First-principles data

| Formula | Space group | System | Functional | Remark | Result | experiment |
|---|---|---|---|---|---|---|
| Sc2Ni2Sn | P4/mbm, no. 127 | -1.5% uniaxial strain along [001] | GGA-PBE | - | volume per atom 17.1 Å^3/atom | unstrained Sc2Ni2Sn (P4/mbm): volume = 17.00 Å³/atom (diffraction) |
| Ti2N2O | Cmc21 | - | GGA-PBE | - | mass per unit volume 2.785 g/cc; average nearest-neighbor distance 1.857 angstrom; cell parameter a 10.08 angstrom; unit-cell parameter b 6.052 angstrom; cell parameter along the c axis 5.463 angstrom; average distance from the Ti site to its 4 nearest neighbors 1.894 angstrom | - |
| K2AgInBr6 | Fm-3m | - | PET-OMAD-S (machine-learned potential) | - | B_0 28 GPa | - |
| molybdenum dioxide | I41/amd, no. 141 | - | SCAN | doubtful: it includes the strain energy of another functional's geometry | formation energy from the elements -1.94 eV/atom | MoO2 (P21/c): formation enthalpy = -588.9 kJ/mol (298 K) |
| Sn4GeSi3 | Pm | -1% uniaxial strain along [010] | GGA-PBE | - | density of states N(E) averaged over approximately E_F ± 0.2 eV 0.084 states/eV per atom; E_strained − E_unstrained 0.718 meV/atom; uniaxial stress (+ tensile, − compressive) -0.737 GPa | - |
| W2S3Se | Cm | - | PBE+D3(BJ) | - | formation energy from the elements -0.86 eV/atom | - |
| Si4C3Ge | Amm2, no. 38 | +2% uniaxial strain along [001] | LDA | - | computed energy gap 0.00 eV | - |
| W2CoSi | F-43m, no. 216 | - | GGA-PBE | - | elastic stiffness coefficient c12 218.0 GPa; elastic stiffness coefficient c44 72.96 GPa; largest local magnetic moment (spin contribution) 0.846 Bohr magnetons; ν_H 0.393; longitudinal sound speed in the polycrystalline material 4.843 km s⁻¹; aggregate shear-wave velocity V_S 2.033 km s⁻¹ | - |
| CdSe | - | sheet | PET-OMAD-S (machine-learned potential) | without LO-TO splitting | highest optical phonon frequency at Γ 222 cm⁻¹ | - |
| RbSn2AsBr2 | P-6m2, no. 187 | - | HSE03 | doubtful: the step to a band edge, which was taken from another method's bands, may not hold here | computed energy gap 0.00 eV | - |
| indium monoselenide | - | sheet | GGA-PBEsol | without LO-TO splitting | highest optical phonon frequency at Γ 226 cm⁻¹ | - |
| Cr3O2Se | P-6m2, no. 187 | at 5 GPa | PET-OMat-S (machine-learned potential) | - | volume per atom 15.4 Å^3/atom | - |
| TaNbN2 | Pmm2, no. 25 | at 5 GPa | LDA | - | longest N bond length in the first coordination shell 2.211 angstrom; ΔV/V_0 -1.325 % | - |
| In8Te4Se3S | - | sheet, +1.5% biaxial strain in its plane | GGA-PBEsol | doubtful | electron affinity (EA) 4.35 eV | - |
| SbBN2 | P3m1, no. 156 | - | rev-vdW-DF2 | - | formation energy from the elements 0.39 eV/atom | - |
| Ni2NbAsO7 | Cm | - | PBE+U | - | volume per atom 13.0 Å^3/atom | - |
| Cu3PS3 | R3c, no. 161 | - | PET-OMat-S (machine-learned potential) | - | B_0 46 GPa | - |
| Pt2Al9 | P21/c, no. 14 | +2.25% biaxial strain in the (001) plane, other dimensions held | GGA-PBE | - | density of states N(E) averaged over approximately E_F ± 0.4 eV 0.288 states/eV per atom | - |
| Li4BaSe2I2 | P4/mmm, no. 123 | - | GW (G0W0@PBE) | - | computed energy gap 3.05 eV | - |
| ScCu2InO4 | C2/m, no. 12 | +3% biaxial strain in the (010) plane | PBEsol+U | - | E_strained − E_unstrained 20.41 meV/atom; direction-averaged in-plane stress σ_ip (positive for tension) 7.942 GPa | - |
| Sb2RuAlO6 | C2/m, no. 12 | at 12 GPa | GGA-PBE | doubtful | largest local magnetic moment (spin contribution) 0.422 Bohr magnetons | - |
| CuAu-ordered silver indium selenide | - | - | MACE-MPA-0+D3(BJ) (machine-learned potential) | - | volume per atom 27.8 Å^3/atom | AgInSe2 (I-42d): volume = 27.00 Å³/atom (diffraction) |
| SnGe3Se2Te2 | Pm, no. 6 | - | LDA | doubtful | G_H 19.09 GPa; VRH Young's modulus 48.11 GPa; ν_H 0.260; longitudinal sound speed in the polycrystalline material 3.083 km s⁻¹; aggregate shear-wave velocity V_S 1.756 km s⁻¹; Θ_D (elastic) 198.4 K | - |
| MgTi2O4 | Fd-3m, no. 227 | at 10 GPa | revPBE | - | density of states N(E) averaged over approximately E_F ± 0.4 eV 0.547 states/eV per atom | - |
| ScTaPd6 | P4/mmm | - | GGA-PBEsol | doubtful | density of states N(E) averaged over approximately E_F ± 0.2 eV 0.234 states/eV per atom | - |
| HfTiMo2Si4 | Pm, no. 6 | - | GGA-PBEsol | - | volume per atom 14.8 Å^3/atom | - |
| GaAlO3 | R3m | -0.8% biaxial strain in the (11-20) plane | GGA-PBE | - | computed energy gap 2.82 eV | GaAlO3 (alloy, R-3c): band gap = 6.45 eV (film, XPS energy-loss onset) |
| Cs2N2O3S3 | Pm, no. 6 | - | revPBE | - | computed energy gap 1.15 eV | - |
| Y5LuTa2O14 | C2/m, no. 12 | - | GGA-PBEsol | - | volume per atom 12.8 Å^3/atom | - |
| HfZrCN | Cm, no. 8 | +0.8% uniaxial strain along [100] | LDA | - | longest C bond length in the first coordination shell 2.288 angstrom; ⟨ε_⊥⟩ -0.185 % | - |
| half-Heusler YPdBi | F-43m | +3% uniaxial strain along [110] | PET-MAD-S 1.6 (machine-learned potential) | - | E_strained − E_unstrained 7.034 meV/atom; uniaxial stress (+ tensile, − compressive) 2.988 GPa | - |
| Ga3AlP3Sb | Amm2, no. 38 | - | GFN1-xTB (tight binding) | - | B_0 67 GPa | - |